Na2CsScF6 (I4/m) | PBE0 | calculated bandgap energy 7.76 eV
Zr2Mo5CrN8 (P2/m), +3.6% (001) biaxial strain | DFT (PBEsol) | lattice parameter a 5.133 Å | b 2.984 Å | cell parameter along the c axis 11.09 Å | mass per unit volume 8.072 g cm⁻³ | mean nearest-neighbour distance 2.161 Å | distance from zirconium to the closest atom in its first coordination shell 2.256 Å
4H-silicon carbide, -0.8% (0001) biaxial strain | HSE06@PBE | calculated bandgap energy 3.13 eV; vs experimental value: unstrained SiC (4H, P63mc): band gap = 3.2 eV (indirect)
Co3Sn2S2 (R-3m), +3% biaxial strain in the (10-10) plane | DFT (PBE) | calculated bandgap energy 0.00 eV; vs experimental value: unstrained Co3Sn2S2 (R-3m): band gap = 0 eV (a metal, no gap)
MnO2 (manganese dioxide) (Pa-3), antiferromagnetic order between adjacent (001) planes | rSCAN | largest atomic spin magnetic moment 2.744 μ_B; vs experimental value: MnO2 (P42/mnm): ordered moment = 2.34 μB (for Mn)
NiAl7 (P-6m2), +1.5% (0001) biaxial strain | DFT (PBEsol) | strain perpendicular to the (0001) plane -0.935 %
Cr (Im-3m) | DFT (LDA) | density of states within about 0.2 eV of the Fermi energy 0.686 states/eV per atom | mean Fermi velocity ⟨vF⟩ 5.574 10⁵ m/s | G_VRH 127.0 GPa | isotropic Young's modulus in the Voigt–Reuss–Hill (VRH) scheme 334.5 GPa | C11 577.3 GPa | C12 169.1 GPa; vs experimental value: shear modulus = 115.3 GPa (bcc), Young's modulus = 289 GPa (293 K), C11 = 339.8 GPa (bcc, 298 K), C12 = 67.8 GPa (single crystal, 300 K)
MoP (molybdenum phosphide) (P-6m2) | LDA (VWN) | density of states within about 0.2 eV of the Fermi energy 0.379 states/eV per atom | mean Fermi velocity ⟨vF⟩ 6.373 10⁵ m/s
Ga4SbAs3 (P-43m) | DFT (PBE) (remark: doubtful) | G_VRH 28.47 GPa | isotropic Young's modulus in the Voigt–Reuss–Hill (VRH) scheme 72.83 GPa | C11 83.07 GPa | C12 40.81 GPa | C44 34.76 GPa | ν (Hill average) 0.279
K2AgF4 (I4/mmm), +1.5% biaxial strain in the (110) plane | DFT (r2SCAN) | density of states within about 0.2 eV of the Fermi energy 0.341 states/eV per atom | strain energy 0.906 meV atom⁻¹ | half-trace of the in-plane stress tensor (compression negative) 0.739 GPa
SiGe (R-3m) | HSE06@PBE | calculated minimum direct energy gap 1.408 eV
LuNi2B2C (I4/mmm), +0.5% biaxial strain in the (110) plane | PET-OMat-S (machine-learned potential) | strain energy 0.638 meV atom⁻¹ | half-trace of the in-plane stress tensor (compression negative) 1.953 GPa